Calculated properties

PBE run on As1 In3 Sb2 (Imm2, orthorhombic), +1.5% uniaxial strain along [100] (remark: without LO-TO splitting) finished: highest zone-center phonon frequency = 193 cm⁻¹
PBEsol run on B3 titanium monocarbide finished: volume = 12.9 Å³ per atom [lab value: TiC (Fm-3m): volume = 10.13 Å³/atom (diffraction)]